Simulation summary

Compound  Space group  Method  Remark  Magnetic moment [μB per atom]  experimental value
Ti4C3O  R-3m  r²SCAN  -  0.0  -
NiS3O9  Cc  r2SCAN+U  -  0.0  -
Cd2As2O7  Fd-3m  HSE  -  0.0  -
BeWO4  P2/c  r²SCAN  -  0.0  -
AgCr2S4  Fd-3m  r²SCAN  -  0.7  -
MnSn4  I4/mmm  r2SCAN+rVV10  -  0.7  -
HoFe6Al6  Immm  r²SCAN  4f moments left out; the magnetic order is undecided  0.9  HoFe6Al6 (alloy, I4/mmm): saturation moment per atom 0 μB (4.2 K, magnetization)
BaMo3O10 (barium trimolybdate)  P2_1/c  r²SCAN  -  0.0  -